Computed values

r2SCAN meta-GGA run on EuSiF₆ (P3̄1c, #163) (remark: the magnetic order is undecided) finished: largest atomic moment = 6.79 μB, magnetisation = 0.75 T, lead of parallel spins over the best other order = 0.0 meV per magnetic atom
r2SCAN+U run on WFe₂O₆ (Fdd2, #43) finished: largest atomic moment = 3.88 μB, magnetisation = 0.00 T, lead of parallel spins over the best other order = -25 meV per magnetic atom
r2SCAN+rVV10 run on cesium copper trichloride (CsCuCl₃) (C2/c, #15) finished: largest atomic moment = 0.58 μB, magnetisation = 0.00 T, lead of parallel spins over the best other order = -4 meV per magnetic atom [experiment: CsCuCl3 (hexagonal, P6122): ordered moment = 0.58 μB (for Cu, 4.2 K)]
r2SCAN meta-GGA run on NiGdSi (P6̄m2, #187) finished: largest atomic moment = 7.12 μB, magnetisation = 1.54 T, size of the spin polarisation at Fermi level = 4 %, lead of parallel spins over the best other order = 15 meV per magnetic atom
r2SCAN+U+rVV10 run on CoMn2O4 (Imma) finished: largest atomic moment = 3.92 μB, magnetisation = 0.78 T, lead of parallel spins over the best other order = -51 meV per magnetic atom [experiment: CoMn2O4 (spinel): saturation moment per atom = 0.014 μB (4 K)]
r2SCAN+rVV10 run on CsFeZrSe3 (Cmcm) finished: largest atomic moment = 2.99 μB, magnetisation = 0.22 T, size of the spin polarisation at Fermi level = 100 %, lead of parallel spins over the best other order = 25.3 meV per magnetic atom
r2SCAN meta-GGA run on Ag3Cl2F4 (C2/m) finished: largest atomic moment = 0.48 μB, magnetisation = 0.00 T, lead of parallel spins over the best other order = -9 meV per magnetic atom
r2SCAN+U run on Na₂Co(SeO₄)₂·2H₂O (P1̄, #2) finished: largest atomic moment = 2.62 μB, magnetisation = 0.00 T, lead of parallel spins over the best other order = -2 meV per magnetic atom
r2SCAN+U+rVV10 run on MnHg₃S₂F₆ (P3̄m1, #164) (remark: the magnetic order is undecided) finished: largest atomic moment = 2.51 μB, magnetisation = 0.16 T, lead of parallel spins over the best other order = 0.0 meV per magnetic atom
r2SCAN+U run on NiNaK₂F₆ (I4/mmm, #139) (remark: the magnetic order is undecided) finished: largest atomic moment = 0.89 μB, magnetisation = 0.09 T, lead of parallel spins over the best other order = 0.0 meV per magnetic atom
r2SCAN+U run on VBF₅ (C2/c, #15) finished: largest atomic moment = 2.22 μB, magnetisation = 0.00 T, lead of parallel spins over the best other order = -2.3 meV per magnetic atom
GGA-PBE run on double perovskite OsCrCa₂O₆ finished: largest atomic moment = 2.02 μB, magnetisation = 0.00 T
r2SCAN meta-GGA run on MnVSi (Pnma, #62) finished: largest atomic moment = 2.42 μB, magnetisation = 0.62 T, size of the spin polarisation at Fermi level = 21 %, lead of parallel spins over the best other order = 25 meV per magnetic atom
r2SCAN meta-GGA run on Ni₅GdH₃ (P31m, #157) finished: largest atomic moment = 6.91 μB, magnetisation = 0.00 T, size of the spin polarisation at Fermi level = 0.0 %, lead of parallel spins over the best other order = -28 meV per magnetic atom
r2SCAN meta-GGA run on PtCeGe (Pnma, #62) finished: largest atomic moment = 0.80 μB, magnetisation = 0.00 T, size of the spin polarisation at Fermi level = 0.0 %, lead of parallel spins over the best other order = -8 meV per magnetic atom
r2SCAN+rVV10 run on CrCaSiO₄ (F222, #22) finished: largest atomic moment = 3.02 μB, magnetisation = 0.00 T, lead of parallel spins over the best other order = -169 meV per magnetic atom
r2SCAN meta-GGA run on ReFe₂CoN₄ (I4̄2m, #121) finished: largest atomic moment = 3.30 μB, magnetisation = 1.26 T, size of the spin polarisation at Fermi level = 100 %, lead of parallel spins over the best other order = 16 meV per magnetic atom
r2SCAN meta-GGA run on Al₆ScGd (Fm3̄m, #225) finished: largest atomic moment = 7.14 μB, magnetisation = 0.00 T, size of the spin polarisation at Fermi level = 0.0 %, lead of parallel spins over the best other order = -46 meV per magnetic atom
r2SCAN+U run on NiCO3 (P6322) finished: largest atomic moment = 1.74 μB, magnetisation = 0.50 T, lead of parallel spins over the best other order = 0.8 meV per magnetic atom [experiment: NiCO3 (R-3c): ordered moment = 1.9 μB (for Ni, at 4.5 K, by neutron diffraction, on a powder)]
r2SCAN meta-GGA run on ZnCo₂V (Fm3̄m, #225) finished: largest atomic moment = 1.35 μB, magnetisation = 0.00 T, size of the spin polarisation at Fermi level = 0.0 %, lead of parallel spins over the best other order = -86.8 meV per magnetic atom
GGA-PBE run on Cs4Pt3Cr3S8 (Cmm2) finished: largest atomic moment = 2.97 μB, magnetisation = 0.00 T, lead of parallel spins over the best other order = -175 meV per magnetic atom
GGA-PBE run on Cs2BaEuCl6 (R3) finished: largest atomic moment = 6.84 μB, magnetisation = 0.21 T, lead of parallel spins over the best other order = 0.0 meV per magnetic atom
r2SCAN meta-GGA run on florenskyite (FeTiP) finished: largest atomic moment = 2.05 μB, magnetisation = 0.00 T, size of the spin polarisation at Fermi level = 0.0 %, lead of parallel spins over the best other order = -52 meV per magnetic atom
GGA-PBE run on Ni₂LiF₅ (P1̄, #2) finished: largest atomic moment = 1.64 μB, magnetisation = 0.26 T, lead of parallel spins over the best other order = -28 meV per magnetic atom
r2SCAN+U+rVV10 run on Tl4VCl6 (Im-3m) (remark: the magnetic order is undecided) finished: largest atomic moment = 2.50 μB, magnetisation = 0.00 T, lead of parallel spins over the best other order = 0.0 meV per magnetic atom
GGA-PBE run on TiCrO₃ (R3c, #161) finished: largest atomic moment = 2.01 μB, magnetisation = 0.46 T, size of the spin polarisation at Fermi level = 100 %
GGA-PBE run on MoCrI₆ (Fdd2, #43) finished: largest atomic moment = 3.06 μB, magnetisation = 0.23 T, lead of parallel spins over the best other order = 10 meV per magnetic atom
HSE06 hybrid DFT run on CoBiF₆ (P1̄, #2) finished: largest atomic moment = 3.20 μB, magnetisation = 0.35 T
r2SCAN+U run on CaMn4Au3O12 (Im-3) finished: largest atomic moment = 3.40 μB, magnetisation = 0.82 T, size of the spin polarisation at Fermi level = 100 %, lead of parallel spins over the best other order = 47 meV per magnetic atom
r2SCAN meta-GGA run on ScCu₆O₈ (Fm3̄m, #225) finished: largest atomic moment = 0.54 μB, magnetisation = 0.06 T, size of the spin polarisation at Fermi level = 4 %, lead of parallel spins over the best other order = -51 meV per magnetic atom
r2SCAN+U+rVV10 run on 1T-vanadium(II) chloride finished: largest atomic moment = 2.47 μB, magnetisation = 0.00 T, lead of parallel spins over the best other order = -33 meV per magnetic atom
r2SCAN meta-GGA run on BaOs2O6 (P-31m) finished: largest atomic moment = 1.16 μB, magnetisation = 0.00 T, lead of parallel spins over the best other order = -281 meV per magnetic atom